Simulation summary

Task: estimate the r2SCAN+rVV10 result for Br1 Cl1 F1 Ge1 H3 (space group Pnma).
Answer: volume per atom 19.1 Å3/atom

Experimentally, TaPd3 (I4/mmm) has a = 3.88, c = 7.978 Å (diffraction).
Task: estimate the r2SCAN result for D022 TaPd₃.
Answer: lattice parameter a 3.901 Å, unit-cell parameter c 8.015 Å, volumetric mass density 13.62 g/cm3, ⟨dNN⟩ 2.759 Å, minimum first-shell distance around Ta 2.759 Å and maximum first-shell bond length around tantalum 2.796 Å

Task: estimate the MS-PBEl result for Cr2 Mn1 Se6 Si1 (space group R3) (-1% biaxial strain in the (0001) plane).
Answer: max. atomic spin moment ms 4.346 μ_B

Task: estimate the MS-PBEl result for Cu3 Mo2 (space group P4/nmm) (on the lattice of Ta2Cu3).
Answer: electronic DOS in a window of about ±0.2 eV centered on the Fermi energy 0.657 states/eV per atom

Q: What does rev-vdW-DF2 give for Pb1 Se1 Sn1 Te1 (space group P4/nmm) (+1.5% biaxial strain in the (001) plane)?
A: The average in-plane stress (tensile positive) is 1.756 GPa.

Q: What does TM give for C2 Si2 Sn1 (space group R3m) (remark: doubtful: it includes the strain energy of another functional's geometry)?
A: The E_f is 0.23 eV atom⁻¹.

Q: What does BEEF-vdW give for TiNb2Mo3 (space group Cmmm) (+1.5% biaxial strain in the (010) plane)?
A: The electronic DOS in a window of about ±0.2 eV centered on the Fermi energy is 1.075 states/eV per atom, the energy relative to the unstrained structure is 4.039 meV per atom and the average in-plane stress (tensile positive) is 2.992 GPa.

Task: estimate the PBEsol result for ordered Mg₀.₈Hg₀.₂Se (space group R3̄m) (on the lattice of Mg4HgS5).
Answer: median energy of optical excitations 5.212 eV